DFT results

DFT (PBEsol) run on cubic diamond (C), -1% uniaxial strain along [110] finished: atomic volume = 5.5 Å^3/atom; vs observed: unstrained C (Fd-3m): volume 5.67 Å³/atom (323 K, diffraction)
DFT-LDA run on monoclinic C₂F₆S [P2₁/m], at 4 GPa finished: atomic volume = 10.7 Å^3/atom
DFT-LDA run on rhombohedral Ga₃Al₂As₄Sb [R3m] finished: atomic volume = 23.4 Å^3/atom
PET-MAD-S 1.6 (machine-learned potential) run on tetragonal Zr₂MoPd [P4/mmm] finished: atomic volume = 18.7 Å^3/atom
rVV10 run on N4S5 [P21] finished: atomic volume = 19.4 Å^3/atom
optPBE-vdW run on scheelite-type LuVO4 [I41/a] finished: atomic volume = 11.7 Å^3/atom; vs observed: LuVO4 (I41/amd): volume 12.80 Å³/atom (298 K, diffraction)
PET-MAD-S 1.6 (machine-learned potential) run on tetragonal Ti₃WIn₂ [P4/mmm] finished: atomic volume = 18.0 Å^3/atom
HSE06 hybrid DFT run on tetragonal Ti₄WRu₃ [P4/mmm] finished: atomic volume = 14.7 Å^3/atom